First-principles data

Within HSE06, rhombohedral Ba3Lu4O9 (R3) is found to have a computed band gap of 5.01 eV. In the lab, Ba3Lu4O9 (R3) shows a band gap of 5.64 eV (powder, diffuse reflectance).

tetragonal Pt2Si (diplatinum silicide) (I4/mmm) (+1.8% shear strain between [110] and [001]) was studied in optB88-vdW, where its computed band gap equals 0.00 eV.